First-principles data

| crystal | symmetry | system | functional | volume [Å³/atom] | observed |
|---|---|---|---|---|---|
| zinc-blende CdS | F-43m | -1.5% biaxial strain in the (001) plane | r²SCAN+D3(BJ) | 24.8 | unstrained CdS (F-43m): volume 24.81 Å³/atom (diffraction) |
| Ag6PAs | P4/mmm | - | PET-OMAD-S (machine-learned potential) | 16.6 | - |
| W2NbCrN4 | P3m1 | under biaxial strain of +2% in the (0001) plane | DFT-PBEsol | 9.9 | - |
| Sc2Se2Te | R3m | - | DFT (LDA) | 23.7 | - |
| WTiSe2Te2 | P3m1 | - | DFT (LDA) | 22.1 | - |
| GeSi3O8 | C2 | - | rigid-ion Morse (force field) | 14.5 | - |
| Au2CuInSn4 | Pmn2_1 | under 1.5 GPa | DFT-PBEsol | 22.5 | - |
| CoN2 (cobalt pernitride) | P-3m1 | - | vdW-DF-cx | 8.3 | - |
| AgIn2 | R3m | under 1 GPa | PET-MAD-S 1.6 (machine-learned potential) | 22.2 | AgIn2 (I4/mcm) at ambient pressure: volume 22.17 Å³/atom (diffraction) |
| Si5Ge3 | P-43m | under 2 GPa | DFT-PBEsol | 20.5 | - |
| rutile niobium dioxide | - | under 8 GPa | DFT-r2SCAN | 11.4 | NbO2 (I41/a) at ambient pressure: volume 11.59 Å³/atom (diffraction) |
| WSTe | P-6m2 | - | DFT (LDA) | 20.2 | - |
| La3Ti2RuO9 | P4/mmm | under 16 GPa | DFT (LDA) | 11.0 | - |
| SnGe2Si3N8 | Pm | +2% [001] uniaxial strain | PET-OMat-S (machine-learned potential) | 12.3 | - |
| Hf2Ti2AlN3 | P6_3/mmc | under biaxial strain of +1% in the (0001) plane | DFT-PBE | 12.8 | - |
| In3AlN3Sb | Pmm2 | - | PET-OMat-S (machine-learned potential) | 18.5 | - |
| InAlAsSb | Pmm2 | - | DFT-PBEsol | 28.5 | - |
| BaSrTiSnO6 | Pmm2 | - | DFT-r2SCAN | 13.1 | - |
| HfZr2TiO8 | I-42m | under biaxial strain of -3% in the (110) plane | MACE-MPA-0 (machine-learned potential) | 11.1 | - |
| In5PAs4 | I-4m2 | under biaxial strain of +1.5% in the (001) plane | PET-OMat-S+D3(BJ) (machine-learned potential) | 28.3 | - |
| HfTiO2S2 | Cmmm | - | MACE-MPA-0 (machine-learned potential) | 15.7 | - |
| GaAlN2 | R3m | - | DFT-PBE | 11.2 | - |
| HfSSe | P3m1 | - | MACE-MPA-0+D3(BJ) (machine-learned potential) | 22.7 | - |
| HfNbGe2Si2 | C2 | -0.5% [010] uniaxial strain | DFT-PBE | 16.2 | - |